First-principles data

[HSE06@PBE] M'-type LuO4Ta: theoretical largest energy gap near the Fermi level = 6.044 eV, theoretical energy separation between the highest filled and lowest empty states = 6.044 eV
[hybrid DFT (HSE06)] Cu2HgSnTe4 [I-42m]: theoretical largest energy gap near the Fermi level = 0.331 eV, theoretical energy separation between the highest filled and lowest empty states = 0.331 eV
[DFT (PBEsol)] wolframite InNbO4, Sr_Nb, 1 of 4 replaced: theoretical largest energy gap near the Fermi level = 2.911 eV, theoretical energy separation between the highest filled and lowest empty states = 0.000 eV
[DD-RSH-CAM] zinc-blende SZn [F-43m]: theoretical largest energy gap near the Fermi level = 4.058 eV, theoretical energy separation between the highest filled and lowest empty states = 4.058 eV; vs experiment: band gap = 3.54 eV (zincblende, 300 K, direct)
[hybrid DFT (HSE06)] Sr2MoO5 [C2/m], W substituting for Mo, 1 in 4: theoretical largest energy gap near the Fermi level = 3.866 eV, theoretical energy separation between the highest filled and lowest empty states = 3.866 eV
[evGW0@r²SCAN] ordered Hg0.25Zn0.75S0.25Te0.75 [Amm2], Va_Te^{0} (next to 4 Zn), periodic cell with 32 atoms: theoretical largest energy gap near the Fermi level = 0.987 eV, theoretical energy separation between the highest filled and lowest empty states = 0.987 eV
[r²SCAN+D3(BJ)] Ga2InSe2Te [P1], P_Se (site 4 of 4), 1 of 12 replaced: theoretical largest energy gap near the Fermi level = 0.661 eV, theoretical energy separation between the highest filled and lowest empty states = 0.000 eV
[DFT (PBEsol)] Mg3In2SnO8 [Cm], neutral Mg-on-In antisite (site 1 of 2), 28-atom cell: theoretical largest energy gap near the Fermi level = 1.638 eV, theoretical energy separation between the highest filled and lowest empty states = 0.000 eV
[HSE12s] O7SnTi3 [P2_1/m], Tl_Sn, 1 of 4 replaced: theoretical largest energy gap near the Fermi level = 1.375 eV, theoretical energy separation between the highest filled and lowest empty states = 1.375 eV, net spin magnetisation per cell = 1 μ_B, highest spin moment of any atom = 0.178 μ_B
[hybrid DFT (HSE06)] Ga8NP7 [R3], Va_Ga^{0} (site 4 of 4), periodic cell with 32 atoms: theoretical largest energy gap near the Fermi level = 0.710 eV, theoretical energy separation between the highest filled and lowest empty states = 0.000 eV
[DFT (LDA)] K3NbSeTe3 [R3m], Va_Te^{0}, periodic cell with 32 atoms: theoretical largest energy gap near the Fermi level = 0.659 eV, theoretical energy separation between the highest filled and lowest empty states = 0.000 eV
[hybrid DFT (HSE06)] chalcopyrite CuInTe2, Zn_Cu, 1 of 8 replaced: theoretical largest energy gap near the Fermi level = 0.894 eV, theoretical energy separation between the highest filled and lowest empty states = 0.000 eV; vs experiment: undoped CuInTe2 (I-42d): band gap = 0.95 eV